Computed values

GGA-PBEsol run on tetragonal FePtNi6 (space group P4/mmm), under biaxial strain of +1.5% in the (001) plane finished: lattice constant a = 3.603 Å, lattice constant c = 6.938 Å, density = 11.12 g/cm³, mean distance to the nearest neighbour = 2.473 Å, shortest distance from Pt to its first shell of neighbours = 2.548 Å, longest distance from Pt to its first shell of neighbours = 2.555 Å
GGA-PBE run on rock salt PbSe (space group Fm-3m), under biaxial strain of +2% in the (111) plane (remark: doubtful: the gap is so narrow that the bands may be inverted) finished: hole mass (harmonic mean over directions) = 0.141 m_e; vs observed: unstrained PbSe (halite, Fm-3m): hole mass 0.34 m_e
optB88-vdW run on rhombohedral PtHgIn (space group R3m) finished: volume = 23.1 Å³/atom
GGA-PBE run on orthorhombic HfZrGe2O8 (space group Pmmm) finished: lattice constant a = 3.092 Å, lattice constant b = 6.668 Å, lattice constant c = 6.716 Å, density = 6.512 g/cm³, mean distance to the nearest neighbour = 1.989 Å, shortest distance from Hf to its first shell of neighbours = 2.038 Å
MACE-MPA-0 (machine-learned potential) run on AlSb (space group F-43m), on the lattice of GaSb finished: shear modulus (Hill average) = 25.05 GPa, Young's modulus (Hill average) = 65.16 GPa, elastic constant C11 = 77.09 GPa, elastic constant C12 = 43.19 GPa, elastic constant C44 = 32.55 GPa, Poisson's ratio (Hill average) = 0.301; vs observed: unstrained AlSb (F-43m): shear modulus 31.9 GPa, C12 43 GPa, Poisson's ratio 0.26 (polycrystal, 298 K); unstrained AlSb (cubic ZnS structure, F-43m): C44 41.6 GPa; unstrained AlSb (zinc blende, F-43m): C11 87.69 GPa (300 K); unstrained AlSb (zincblende, F-43m): Young's modulus 79.4 GPa (isotropic polycrystal average)
r2SCAN+rVV10 run on trigonal Hg2ZnS2Se (space group P3m1), -3% uniaxial deformation along [1-100] finished: lowest optical phonon at the zone centre (negative if imaginary) = 15.46 cm⁻¹
PET-MAD-S 1.6 (machine-learned potential) run on TlBi (space group R-3m) finished: energy of formation = 0.05 eV/atom
PET-OMat-S (machine-learned potential) run on rhombohedral Ni2Cu3Al2 (space group R3m), under biaxial strain of -2% in the (0001) plane finished: volume = 12.0 Å³/atom
r²SCAN run on HfZr2N3 (space group P-3m1) finished: energy of formation = -2.00 eV/atom
r2SCAN+D3(BJ) run on monoclinic Pt2TeSe3 (space group P2/m) finished: lattice constant a = 6.603 Å, lattice constant b = 3.815 Å, lattice constant c = 10.40 Å, density = 9.569 g/cm³, mean distance to the nearest neighbour = 2.544 Å, β of the conventional cell = 90.75 °
SevenNet-l3i5 (machine-learned potential) run on trigonal Mg2PBr (space group P3m1), under biaxial strain of -3.6% in the (0001) plane finished: lowest optical phonon at the zone centre (negative if imaginary) = 75.34 cm⁻¹
r²SCAN run on trigonal Zr2WMo3N6 (space group P3m1), under biaxial strain of +1% in the (11-20) plane finished: lattice constant a = 2.936 Å, lattice constant c = 17.60 Å, density = 9.410 g/cm³, mean distance to the nearest neighbour = 2.202 Å, shortest distance from N to its first shell of neighbours = 2.170 Å, longest distance from N to its first shell of neighbours = 2.348 Å